tetragonal GeO2, (1 0 0)-oriented surface, t_film = 4.4 Å / PBEsol / theoretical smallest direct gap: 2.735 eV; vs observed: bulk GeO2 (rutile, P42/mnm): band gap 4.6 eV (single crystal, spectroscopic ellipsometry)
TiSiO4 (space group Cmmm), (010) surface, 6.3 Å film / HSE03 / theoretical smallest direct gap: 2.696 eV
BaPbSSe (space group R3m), (11-20) surface, 9.0 Å film / HSE06@PBE / theoretical smallest direct gap: 2.741 eV
trigonal S2Zr (space group P-3m1, trigonal), 2D form, 1L nanosheet / LDA / theoretical smallest direct gap: 1.568 eV
2H-I2Pb (space group P-3m1, trigonal), 2D form, 2 layers thick / HSE06@PBE / theoretical smallest direct gap: 3.103 eV; vs observed: bulk I2Pb (P-3m1): band gap 2.3 eV
Sn4C3Ge (space group P3m1), (11-20) surface, 9.4 Å film / r²SCAN (remark: doubtful: the gap is so narrow that the bands may be crossed or inverted) / theoretical smallest direct gap: 0.251 eV
tetragonal InN5Sc3Y (space group I4mm, tetragonal), (1 1 0)-oriented surface, t_film = 9.2 Å / HSE06+D3(BJ) / theoretical smallest direct gap: 1.802 eV
rock salt HRb / HSE06@PBE / theoretical smallest direct gap: 3.825 eV; vs observed: optical gap 4.91 eV (at an unstated temperature, by optical transmission)